Calculated properties

## Ir2SnPb7 (space group Cm), +1% biaxial strain in the (001) plane
r²SCAN results
density of states within about 0.2 eV of the Fermi level: 0.421 states/eV per atom
energy relative to the unstrained cell: 2.298 meV/atom
mean in-plane stress, positive in tension: 1.295 GPa

## Fe6SiN2 (space group P-31m), 15 GPa
GGA-PBEsol results
lattice constant a: 4.844 Å
lattice constant c: 4.321 Å
density: 7.397 g/cm³
mean distance to the nearest neighbour: 1.895 Å
mean distance from the Si site to its 6 nearest neighbours: 2.209 Å

## MgSnGeO5 (space group C2/c)
vdW-DF-cx results
remark: doubtful: it includes the strain energy of another functional's geometry
energy of formation: -2.01 eV per atom

## LaV2O6 (space group C2/m)
PET-OMat-S (machine-learned potential) results
volume: 16.2 Å³ per atom

## TiRuPt2Si5 (space group P3m1), ε_[0001] = -1.5%, uniaxial
r²SCAN results
density of states within about 0.2 eV of the Fermi level: 0.335 states/eV per atom
energy relative to the unstrained cell: 2.057 meV/atom
uniaxial stress, positive in tension: -2.482 GPa

## RhPdNi2Ga2 (space group P4mm)
r²SCAN results
volume: 13.2 Å³ per atom

## Mn5Ga2Al (space group I4/mmm)
MACE-MPA-0 (machine-learned potential) results
remark: not the ground state
shear modulus (Hill average): 58.69 GPa
Young's modulus (Hill average): 152.1 GPa
elastic constant C11: 171.5 GPa
elastic constant C12: 86.70 GPa
elastic constant C13: 114.0 GPa
elastic constant C33: 147.8 GPa

## In2GaP2As (space group Cm)
PET-MAD-S 1.6 (machine-learned potential) results
bulk modulus: 65 GPa

## HfTiP (space group P-62m), ε_[11-20] = -1%, uniaxial
rMS-RPBEl results
volume: 15.9 Å³ per atom

## NaAgTa2N4 (space group P1), 2 GPa
r²SCAN results
mean electron mass: 0.57 electron masses

## LuF3 (space group P63/mmc), on the lattice of NpF3
HSE06+BSE results
remark: doubtful
binding energy of the lowest direct exciton: 2.581 eV
energy of the lowest bright exciton: 6.279 eV
refractive index at 589 nm with excitons: 1.704
observed: unstrained LuF3 (Pnma): refractive index 1.525 (at 589 nm)

## Ni5Ge (space group C2/m)
GGA-PBEsol results
energy of formation: -0.20 eV per atom

## PbAg2GeS3Se (space group P2_1)
HSE results
calculated band gap: 1.84 eV

## Heusler MnCo2Si (space group Fm-3m), -2.4% (001) biaxial strain
HSE results
density of states within about 0.2 eV of the Fermi level: 0.192 states/eV per atom
spin polarisation near the Fermi level: 77.00 %
largest spin moment on one atom: 3.398 μB
observed: unstrained MnCo2Si (Heusler, Fm-3m): ordered moment 3.57 μB (for Mn)

## Mo6Al2C (space group I4/mmm)
GGA-PBEsol results
volume: 14.4 Å³ per atom

## NbVBr6 (space group Fm-3m), 3 GPa
r²SCAN results
lattice constant a: 10.11 Å
density: 4.002 g/cm³
mean distance to the nearest neighbour: 2.522 Å
shortest distance from V to its first shell of neighbours: 2.537 Å
longest distance from V to its first shell of neighbours: 2.537 Å
change in volume: -6.986 %

## C14H16Cl2N2O6 (space group P-1), 4 GPa
r2SCAN+D3(BJ) results
volume: 8.0 Å³ per atom
observed: C14H16Cl2N2O6 (P-1) at ambient pressure: volume 9.91 Å³/atom (180 K, diffraction)

## Cu3Se2 (space group R32), +1.2% (0001) biaxial strain
GGA-PBEsol results
density of states within about 0.2 eV of the Fermi level: 0.736 states/eV per atom
energy relative to the unstrained cell: 1.055 meV/atom
mean in-plane stress, positive in tension: 1.231 GPa

## D022 VAl3 (space group I4/mmm), -1% biaxial strain in the (110) plane
HSE results
density of states within about 0.2 eV of the Fermi level: 0.110 states/eV per atom
energy relative to the unstrained cell: 3.199 meV/atom
mean in-plane stress, positive in tension: -3.603 GPa

## FePt2Ni (space group P4/mmm), -1.5% biaxial strain in the (001) plane
r²SCAN results
density of states within about 0.2 eV of the Fermi level: 0.572 states/eV per atom
mean Fermi velocity: 4.519 10⁵ m/s
spin polarisation near the Fermi level: -51.63 %
largest spin moment on one atom: 3.483 μB
energy relative to the unstrained cell: 6.253 meV/atom
mean in-plane stress, positive in tension: -5.171 GPa

## RbCrTeO6 (space group P312), 15 GPa
LDA results
net moment: 0.11 μB per atom

## CuZnHgBTe4 (space group I-4)
PET-OMAD-S (machine-learned potential) results
elastic constant C44: 31.07 GPa
Poisson's ratio (Hill average): 0.318
longitudinal speed of sound in a polycrystal: 3.592 km/s
transverse speed of sound in a polycrystal: 1.855 km/s
elastic Debye temperature: 209.4 K

## HfTiPd2Ni2Al2 (space group Pmn21), +2% biaxial strain in the (001) plane
r²SCAN results
longest distance from Al to its first shell of neighbours: 3.169 Å
strain normal to the (001) plane: -2.453 %

## LiLa2RuO6 (space group P2_1/c)
MACE-MPA-0 (machine-learned potential) results
energy of formation: -2.60 eV per atom